Q: What does PET-OMat-S (machine-learned potential) give for Fe2Co3Ni3 (P-4m2) (remark: without LO-TO splitting)?
A: The top zone-centre optical mode is 274 cm⁻¹.

Q: What does EAM (force field) give for Co2PtPd (P4mm) (remark: without LO-TO splitting)?
A: The top zone-centre optical mode is 254 cm⁻¹.

Q: What does PET-OMat-S (machine-learned potential) give for Co2ZrSi6 (P-3m1) (remark: without LO-TO splitting)?
A: The top zone-centre optical mode is 400 cm⁻¹.

Q: What does GGA-PBEsol give for zinc-blende CdTe (F-43m) (+4.5% shear strain between [110] and [001]) (remark: without LO-TO splitting)?
A: The top zone-centre optical mode is 143 cm⁻¹.
Experimentally, unstrained CdTe (F-43m) has a highest zone-centre phonon of 141 cm⁻¹ (Raman scattering).

Q: What does MACE-MPA-0 (machine-learned potential) give for Nb2AsP (P-6m2) (remark: without LO-TO splitting)?
A: The top zone-centre optical mode is 270 cm⁻¹.

Task: estimate the r²SCAN+D3(BJ) result for orthorhombic ordered Sc0.5In0.5N (No. 31) (+2.4% strain applied along the [001] axis) (remark: without LO-TO splitting).
Answer: top zone-centre optical mode 633 cm⁻¹

Task: estimate the GGA-PBE result for Pb3SiSe (P3m1) (remark: without LO-TO splitting).
Answer: top zone-centre optical mode 207 cm⁻¹

Q: What does WC give for cubic perovskite CsCaF3 (Pm-3m) (remark: without LO-TO splitting)?
A: The top zone-centre optical mode is 388 cm⁻¹.